First-principles data

Task: estimate the PBE+D3(BJ) result for MoVS4 (P-6m2) (-3.6% biaxial strain in the (0001) plane, other dimensions held).
Answer: N(E) within ~0.2 eV of EF 0.393 states/eV per atom, spin polarisation in the vicinity of the Fermi level -13.73 %, highest spin moment of any atom 0.371 Bohr magnetons, ΔE vs. the undeformed cell 37.22 meV per atom and ⟨σ∥⟩ (tension positive) -10.52 GPa

Task: estimate the DFT-PBEsol result for Mn3Co3GaSn (P4mm).
Answer: formation energy 0.0 eV atom⁻¹

Q: What does DFT-PBE give for Sr2GaSbO6 (P4/mmm) (on the lattice of Ba2GaSbO6)?
A: The modulus of rigidity (Hill average) is 68.57 GPa, the Hill Young's modulus EH is 166.9 GPa, the elastic constant C11 is 210.7 GPa, the elastic constant C12 is 56.46 GPa, the elastic constant C13 is 54.91 GPa and the elastic constant C33 is 144.3 GPa.

Q: What does DFT-PBE give for rock-salt AgCl (+3% biaxial strain in the (110) plane)?
A: The minimum optical phonon frequency ω_min at the Γ point (imaginary modes negative) is 53.51 cm-1, the mean high-frequency relative permittivity is 4.904 and the n_avg (long-wavelength limit, mean over directions) is 2.215.
When unstrained AgCl (Fm-3m) is measured, the electronic permittivity is 4.04 (square of refractive index). When unstrained AgCl (cubic, Fm-3m) is measured, the refractive index is 2.071 (293 K).

Q: What does DFT-PBE give for L11 PtCo (R-3m)?
A: The N(E) within ~0.2 eV of EF is 1.001 states/eV per atom, the mean magnitude of the group velocity on the Fermi surface is 4.071 10⁵ m/s, the spin polarisation in the vicinity of the Fermi level is -63.89 % and the highest spin moment of any atom is 1.893 Bohr magnetons.
Experimentally, PtCo (P4/mmm) has an ordered moment of 1.7 μB (for Co, on a powder).

Q: What does PET-OMat-S (machine-learned potential) give for AlVSe4 (I-4)?
A: The minimum optical phonon frequency ω_min at the Γ point (imaginary modes negative) is 49.68 cm-1.

Task: estimate the DFT-PBEsol result for In6TeO12 (R-3) (remark: doubtful).
Answer: mean distance between the tellurium site and the 6 closest atoms 1.958 Å

Q: What does GW (G₀W₀@PBE) give for KMgSb (P4/nmm)?
A: The calculated band gap is 1.8 eV.

Q: What does DFT (r2SCAN) give for ordered Zr0.75Hf0.25O2 (Pmm2) (+2% uniaxial strain along [001])?
A: The hole effective mass (harmonic mean over directions) is 1.303 m₀, the ΔE vs. the undeformed cell is 3.532 meV per atom and the uniaxial stress (+ tensile, − compressive) is 5.287 GPa.

Task: estimate the DFT (r2SCAN) result for ilmenite-type LiNbO3 (R-3).
Answer: average volume per atom 11 Å³/atom
Experimentally, it has a volume of 11.26 Å³/atom (diffraction).

Q: What does DFT-PBE give for RuCo3Si8 (R-3m) (at 7.5 GPa)?
A: The average volume per atom is 13 Å³/atom.

Q: What does DFT-PBEsol give for Ga2ScAlN4 (R3m)?
A: The formation energy is -0.9 eV atom⁻¹.